DFT results

hexagonal La2O3, uniaxially strained by +2% along [1-100] by PBE0 => calculated lowest direct band-gap energy E_dir 6.238 eV [experiment: La2O3 (C-form, Ia-3): optical gap 5.6 eV (film, onset of strong absorption, UV absorption edge)]
ordered YSc0.5In0.5N2 (space group No. 99) by WC => calculated lowest direct band-gap energy E_dir 0.350 eV
ScPb2NbO6 (space group No. 38), -1.5% equibiaxial strain in (001), other strain components zero by r2SCAN meta-GGA => calculated lowest direct band-gap energy E_dir 3.085 eV [experiment: unstrained ScPb2NbO6 (alloy, Pm-3m): band gap 3.2 eV (optical absorption edge)]
ordered PbZr0.5Ti0.5O3 (space group No. 99) by HSE06 hybrid DFT => calculated lowest direct band-gap energy E_dir 3.820 eV